DFT results

At the DFT-r2SCAN level, CaYZn2Ge2 (P-3m1) shows a volume of 21.0 Å³ per atom.
According to DFT-PBEsol, intermetallic Ir5Tl (#65) has a volume of 15.2 Å³ per atom.
According to rev-vdW-DF2, AlBGaInP4 (#82) has a volume of 19.3 Å³ per atom.
At the rev-vdW-DF2 level, Cd5S2Se2Te2Zn (#8) shows a volume of 29.4 Å³ per atom.
According to rev-vdW-DF2, Al2Ga2NP3 (#160) has a volume of 18.2 Å³ per atom.
According to MS-PBEl, intermetallic Ta2Cu (#140) has a volume of 15.7 Å³ per atom.
According to DFT-PBEsol, In4BNP4 (Cm) has a volume of 20.0 Å³ per atom.
According to DFT-PBEsol, intermetallic SrAg5 (#191) (+3% biaxial strain parallel to (11-20)) has a volume of 21.5 Å³ per atom. Measurements on unstrained SrAg5 (P6/mmm) find a volume of 21.29 Å³/atom (diffraction).
At the PET-OMAD-S (machine-learned potential) level, Al2S2Te (#109) shows a volume of 24.9 Å³ per atom.
At the DFT-PBEsol level, BaBr2I2Sr (#74) shows a volume of 35.1 Å³ per atom.
At the DFT-HSE06 level, intermetallic PdPt5Cu2 (#139) shows a volume of 14.3 Å³ per atom.
At the DFT-PBEsol level, the indium sulfide InS (#58) (-0.8% biaxial strain parallel to (001)) (remark: doubtful: it relaxed to a cell whose proportions differ from the given one's by over 8%) shows a volume of 22.7 Å³ per atom. Experimentally, unstrained InS (Pnnm) has a volume of 23.29 Å³/atom (diffraction).
At the r2SCAN+D3(BJ) level, YScS3 (C2/m) shows a volume of 23.2 Å³ per atom.
At the DFT-PBEsol level, CsLiCdS2 (I-4m2) shows a volume of 24.8 Å³ per atom.
According to DFT-PBEsol, the strontium ruthenium phosphide SrRu2P2 (#69) has a volume of 17.7 Å³ per atom.
At the MS-PBEl level, intermetallic Mg4LaY (#216) shows a volume of 27.5 Å³ per atom.
According to DFT-PBEsol, the magnesium zinc oxide Mg3ZnO4 (#12) has a volume of 9.4 Å³ per atom.
According to PET-OMat-S+D3(BJ) (machine-learned potential), LaAgCdSb2 (P3m1) (at 3 GPa) has a volume of 26.5 Å³ per atom.
At the PET-OMat-S (machine-learned potential) level, intermetallic MoCu3 (#221) (remark: not the ground state) shows a volume of 13.2 Å³ per atom.
According to DFT-r2SCAN, ScGaZnO4 (R3m) (-0.75% biaxial strain in the (0001) plane) has a volume of 11.2 Å³ per atom.
According to DFT-r2SCAN, intermetallic W3CuAl2 (#10) has a volume of 14.8 Å³ per atom.
At the DFT-r2SCAN level, the lead sulfide PbS2 (#140) shows a volume of 23.8 Å³ per atom.
According to HSE03, L12 Rh3Zr (+2.4% biaxial strain parallel to (111)) has a volume of 15.5 Å³ per atom. Measurements on unstrained Rh3Zr (Pm-3m) find a volume of 15.06 Å³/atom (diffraction).
According to GFN1-xTB (tight binding), h-BN has a volume of 9.3 Å³ per atom. In the lab, it shows a volume of 9.04 Å³/atom (diffraction).
At the r2SCAN-L level, InAlN2 (Pmc21) shows a volume of 12.8 Å³ per atom.
According to DFT-r2SCAN, intermetallic La2Ru3Mn (#166) has a volume of 19.0 Å³ per atom.
At the mBEEF level, intermetallic OsPt5 (#65) shows a volume of 14.4 Å³ per atom.
According to SevenNet-l3i5 (machine-learned potential), Sc3Ni2Zn (P4/mmm) has a volume of 17.0 Å³ per atom.
According to DFT-PBEsol, the magnesium cadmium zinc selenide Mg2Cd3ZnSe6 (#115) has a volume of 26.4 Å³ per atom.
At the PET-OMat-S (machine-learned potential) level, SbNO (P-4) shows a volume of 20.3 Å³ per atom.
According to DFT (LDA), LiZnP (F-43m) (at 3 GPa) has a volume of 14.1 Å³ per atom. Measurements on LiZnP (F-43m) at ambient pressure find a volume of 16.08 Å³/atom (diffraction).
At the AM05 level, Co4GeSi (#123) shows a volume of 12.2 Å³ per atom.